Crystal  Symmetry  System  Method  Remark  Volume [Å³ per atom]  experiment
NbTi3  Pmmn, orthorhombic  -  PET-OMAD-S (machine-learned potential)  -  16.9  -
SnInAu2  P-6m2, hexagonal  superlattice period 1 + 1  HSE06  -  22.5  -
Ti2Ir2SiGe  P-6m2  -  PBEsol  -  14.4  -
FeMn3Ta4  Pmmm, orthorhombic  -  PBEsol  -  13.8  -
GaCdNiCo2CuFe2  P-4m2, tetragonal  superlattice period 2 + 2  PBEsol  -  12.1  -
AlInCu2S2TeSe  P1, triclinic  superlattice period 1 + 1  PET-MAD-S 1.6 (machine-learned potential)  -  22.6  -
Sc2TeS  R3m, rhombohedral  -  r2SCAN  -  21.2  -
GaVO4  P2/c  -  PET-MAD-S 1.6 (machine-learned potential)  -  9.6  -
CuBaSi2  Cmcm, orthorhombic  -  MACE-MPA-0 (machine-learned potential)  -  21.5  -
Ti2ZrHfGe2  P4mm, tetragonal  superlattice period 1 + 1  r2SCAN  -  17.9  -
HfZrB  P2/c  2 + 2 superlattice  r2SCAN  -  16.6  -
CuO  P4_2/mmc, tetragonal  -  MACE-MPA-0 (machine-learned potential)  -  11.2  CuO (C2/c): volume 10.13 Å³/atom (diffraction)
Ti2ON  P4/mmm  -  PBEsol  -  9.4  -
HoTiGe  P4/nmm  -  SevenNet-0 (machine-learned potential)  -  20.9  volume 20.34 Å³/atom (diffraction)
AgAuIn4  P4/mbm  2 + 2 superlattice  PET-MAD-S 1.6 (machine-learned potential)  -  22.5  -
Au2SrBaSi2  P-6m2, hexagonal  superlattice period 2 + 2  PBEsol  -  25.0  -
Cs2TeSeS4  P1, triclinic  -  PET-OMAD-S (machine-learned potential)  -  32.9  -
CdCuNiY  R3m, rhombohedral  -  PBEsol  -  17.5  -
Fe2WMoTa4  P4/mmm, tetragonal  superlattice period 1 + 1  EAM (force field)  -  15.4  -
AlGaSe3  Pmm2  2 + 2 superlattice  r²SCAN+D4  -  24.8  -
Hg2SeS  P-4m2, tetragonal  superlattice period 3 + 3  PBEsol  -  27.2  -
ZrWSe4  Cm  -  GFN1-xTB (tight binding)  doubtful: it relaxed to a cell whose proportions differ from the given one's by over 8%  21.1  -
ScLuSe4  P4mm, tetragonal  superlattice period 3 + 3  PBEsol  -  20.5  -
Ga2ZnMgTi2  P-3m1, trigonal  superlattice period 2 + 2  PBEsol  -  15.7  -
GaAuCu2Se2S2  P-42m, tetragonal  superlattice period 2 + 2  MACE-MPA-0 (machine-learned potential)  -  21.4  -
Cs2Pb2AsP  R3m  1 + 1 superlattice  HSE06  -  37.0  -
LaSrNO  R3m, rhombohedral  -  BEEF-vdW  -  18.6  -
AuCdTi4  P4/mmm, tetragonal  superlattice period 1 + 1  PET-OMAD-S (machine-learned potential)  -  17.0  -
PdNiCo4Zr4  Pmmn, orthorhombic  superlattice period 2 + 2  PET-OMat-S (machine-learned potential)  -  15.6  -
CdCN2  R-3m, rhombohedral  -  r²SCAN+D3(BJ)  -  13.2  volume 13.10 Å³/atom (diffraction)
InCrFBrCl  Pmmm  3 + 3 superlattice  r2SCAN  -  22.3  -
Sc4AuCuAgCd  R-3m  2 + 2 superlattice  r2SCAN  -  19.5  -